crystal & symmetry & system & experimental value & functional & remark & magnetic moment per atom [Bohr magnetons per atom] \\
\hline
L10 PtFe & - & (110) face, 5.7 Å film & - & AM05 & - & 1.76 \\
FeCo2Pt3 & C2/m, monoclinic & - & - & WC & - & 1.34 \\
SrCaTiRuO6 & Pmmm, orthorhombic & - & - & PBEsol & - & 0.01 \\
Fe6AsP2 & P-6, hexagonal & - & - & PBEsol & - & 1.02 \\
RhCo2Ni2 & Immm, orthorhombic & - & - & PBEsol & - & 1.09 \\
CdI2-type FeCl2 & - & two-dimensional (2D) nanosheet, 3 layers & - & PW91 & - & 1.33 \\
CeLaAl2Si2 & Imm2, orthorhombic & - & - & PBE & - & 0.15 \\
VTaTe4 & P2/m, monoclinic & - & - & HSEsol & - & 0.30 \\
TiFeI6 & R3 & sheet, 2 layers & - & rVV10 & doubtful & 0.50 \\
RuCoGeSi & - & (100) film, about 14 Å thick (on the ordered crystal's own axes), with Pb for the outermost Ge & - & PBE & - & 0.08 \\
Mn2Fe4CoNi & P4mm, tetragonal & - & - & LAK & - & 2.61 \\
BaNbMnAs2 & I-4m2, tetragonal & - & - & PBEsol & - & 0.41 \\
Ag2Cr3Se4S2Te & P3 & - & - & r2SCAN & - & 0.33 \\
FeCo2Pt & Pmmm & (110) surface, 8.4 Å film & - & PBEsol & - & 1.65 \\
L12 Fe3Pd & - & - & - & WC & - & 2.12 \\
RhCo & P-6m2, hexagonal & (11-20) face, 7.8 Å film & - & PBE & - & 1.31 \\
La3TiO6 & P-62m & - & - & LAK & - & 0.07 \\
FeCo & - & (110) film, about 10 Å thick, with Ru for the outermost Co & - & WC & - & 1.94 \\
Ti2MnB6 & R-3m, rhombohedral & - & - & HSEsol & - & 0.37 \\
Co2AgCu & P4mm, tetragonal & - & - & PBE & - & 0.80 \\
Mg2Pt2TiMnO8 & C2/m, monoclinic & - & - & PBEsol & - & 0.30 \\
beta-FeB & Pnma & - & saturation moment per atom 0.55 μB (beta-FeB type, 4 K, magnetometry) & optB86b-vdW & - & 0.57 \\
Fe3Co2Ni & Cmmm & (010) surface, 5.8 Å film & - & PBE & - & 2.11 \\
TaTi2NbO8 & Pmmm, orthorhombic & - & - & PBEsol & - & 0.05 \\